{"compound": "2H-SnS2", "space_group": "P-3m1", "method": "r2SCAN+D3(BJ)", "lattice parameter a [Å]": 3.658, "c lattice constant [Å]": 5.945, "ρ [g/cm^3]": 4.406, "⟨dNN⟩ [Å]": 2.569, "average interlayer spacing [Å]": 5.945, "measured": "a = 3.65, c = 5.9 Å (1T layered), density = 4.5 g/cm³ (hexagonal)"}
{"compound": "rhombohedral Al4CoIr2La", "space_group": "No. 166", "system": "Rh_Ir, 1/8 substitution", "method": "r2SCAN meta-GGA", "lattice parameter a [Å]": 4.167, "c lattice constant [Å]": 27.00, "avg. dopant–NN distance (7 neighbors) [Å]": 2.524, "change in average atomic volume [%]": -0.013}
{"compound": "HgTe", "space_group": "P3221", "system": "Ca substituting for Hg, 8.33% Ca", "method": "HSE06 hybrid DFT", "lattice parameter a [Å]": 4.662, "c lattice constant [Å]": 10.53, "avg. dopant–NN distance (2 neighbors) [Å]": 3.085, "change in average atomic volume [%]": 1.221}
{"compound": "Ta2NbWS8", "space_group": "P3m1", "system": "Cl substituting for S (site 4 of 8), 1 in 32", "method": "r2SCAN+rVV10", "lattice parameter a [Å]": 3.287, "c lattice constant [Å]": 24.75, "avg. dopant–NN distance (3 neighbors) [Å]": 2.573, "change in average atomic volume [%]": 0.050}
{"compound": "monoclinic Hg4SiSe6", "space_group": "No. 9", "system": "Bi_Si, 1/4 substitution", "method": "DFT (PBEsol)", "lattice parameter a [Å]": 12.89, "b [Å]": 7.547, "c lattice constant [Å]": 12.82, "avg. dopant–NN distance (4 neighbors) [Å]": 2.658, "change in average atomic volume [%]": 2.522}
{"compound": "cubic AlPtHfLi", "space_group": "No. 216", "method": "r2SCAN meta-GGA", "lattice parameter a [Å]": 6.290}
{"compound": "tetragonal ordered Ga0.5Al0.5Sb", "space_group": "No. 122", "system": "Hg_Al, 1/10 substitution", "method": "r2SCAN meta-GGA", "lattice parameter a [Å]": 6.172, "c lattice constant [Å]": 12.32, "avg. dopant–NN distance (4 neighbors) [Å]": 2.767, "change in average atomic volume [%]": 0.620}
{"compound": "orthorhombic MnTiSb", "space_group": "No. 62", "method": "r2SCAN meta-GGA", "remark": "doubtful", "lattice parameter a [Å]": 6.856, "b [Å]": 3.989, "c lattice constant [Å]": 8.047, "ρ [g/cm^3]": 6.777, "⟨dNN⟩ [Å]": 2.729, "minimum distance between any two atoms [Å]": 2.664}
{"compound": "tetragonal ordered HgS0.25Te0.75", "space_group": "No. 115", "system": "Sb_Te (site 2 of 2), doped with 16.7% antimony", "method": "r2SCAN meta-GGA", "lattice parameter a [Å]": 4.493, "c lattice constant [Å]": 13.01, "avg. dopant–NN distance (4 neighbors) [Å]": 2.739, "change in average atomic volume [%]": -0.651}
{"compound": "monoclinic Mo2Y5S12", "space_group": "No. 12", "method": "r2SCAN meta-GGA", "lattice parameter a [Å]": 14.85, "b [Å]": 6.902, "c lattice constant [Å]": 8.854, "ρ [g/cm^3]": 3.921, "⟨dNN⟩ [Å]": 2.549, "conventional unit-cell parameter β [degrees]": 107.7}
{"compound": "hexagonal Fe12Ce2P7", "space_group": "No. 174", "method": "DFT (PBEsol)", "lattice parameter a [Å]": 8.878, "c lattice constant [Å]": 3.608}
{"compound": "hexagonal ZnCaSi", "space_group": "No. 194", "method": "r2SCAN meta-GGA", "lattice parameter a [Å]": 4.195, "c lattice constant [Å]": 8.283}